CrAuI4 (space group C2/c) was studied in r2SCAN+U+rVV10, where its V/N equals 39.6 Å3/atom. Pt9Co2Mn (space group P4/mmm) was studied in r²SCAN, where its V/N equals 14.7 Å3/atom. WNpCsO6 (space group Imma) was studied in r2SCAN+U, where its V/N equals 17.5 Å3/atom. ordered Ba0.125Sr0.375Ca0.5 (space group Pmn21) was studied in r²SCAN, where its V/N equals 50.9 Å3/atom. CuTl2SbS4 (space group I-4) was studied in r2SCAN+rVV10, where its V/N equals 25.4 Å3/atom. Fe6CoPd12 (space group R-3) was studied in r²SCAN, where its V/N equals 14.1 Å3/atom. Rb3Sm3US8 (space group R-3m) was studied in r2SCAN+rVV10, where its V/N equals 29.9 Å3/atom. Within r²SCAN, MoLaBO6 (space group P21/c) is found to have a V/N of 12.9 Å3/atom. Measurements on it find a volume of 12.84 Å³/atom (173 K, diffraction).